Simulation summary

[hybrid DFT (HSE06)] monoclinic In2Ga2AsP2Sb [P2, monoclinic], at 1.5 GPa: theoretical Eg (direct) = 0.686 eV
[WC] antifluorite Mg2Si (remark: doubtful: the gap is so narrow that the bands may be crossed or inverted): theoretical Eg (direct) = 1.861 eV [measured: smallest direct gap 2.27 eV (antifluorite, E0 transition at k = 0, tentative assignment, electroreflectance)]
[HSE06+D3(BJ)] triclinic NbSe2IBr [P-1, triclinic]: theoretical Eg (direct) = 1.724 eV
[TASK] tetradymite Bi2Te2S: theoretical Eg (direct) = 1.080 eV [measured: band gap 0.22 eV (polycrystal, from the Seebeck coefficient against temperature)]
[hybrid DFT (HSE06)] orthorhombic PbZnO2 [Pnma, orthorhombic], at 8 GPa: theoretical Eg (direct) = 2.802 eV
[PBEsol+D3(BJ)] trigonal In2Ga2PAs3 [P3m1, trigonal], at 6 GPa: theoretical Eg (direct) = 0.187 eV
[HSE12] monoclinic Ga2Te3 [Cc, monoclinic]: theoretical Eg (direct) = 1.685 eV
[MS-PBEl] rutile-type ZrO2 [P42/mnm], +3% biaxial strain in the (001) plane: theoretical Eg (direct) = 3.853 eV [measured: unstrained ZrO2 (monoclinic, P21/c): smallest direct gap 5.3 eV (electron energy loss spectroscopy)]
[DFT (r2SCAN)] monoclinic MgZn5SSe5 [Pm, monoclinic]: theoretical Eg (direct) = 2.079 eV
[WC] triclinic CuBiW2O8 [P1, triclinic], +1% biaxial strain in the (001) plane, other dimensions held: theoretical Eg (direct) = 1.323 eV [measured: unstrained CuBiW2O8 (P1): smallest direct gap 1.95 eV (powder, optical absorption)]
[hybrid DFT (HSE06)] trigonal Ba3HfTiSnO9 [P3m1, trigonal]: theoretical Eg (direct) = 4.679 eV
[hybrid DFT (HSE06)] Ga3AlBP5 [R3m]: theoretical Eg (direct) = 1.546 eV
[B1WC] Cs2HgPo2 [C2/m], +1.5% uniaxial strain along [001]: theoretical Eg (direct) = 1.935 eV
[hybrid DFT (HSE06)] cubic ZrRu2Si [Fm-3m, cubic]: theoretical Eg (direct) = 0.965 eV
[mTASK] rhombohedral AlBN2 [R3m, rhombohedral], at 6 GPa: theoretical Eg (direct) = 5.483 eV
[PBE0] monoclinic CoBr3 [C2/m, monoclinic]: theoretical Eg (direct) = 3.293 eV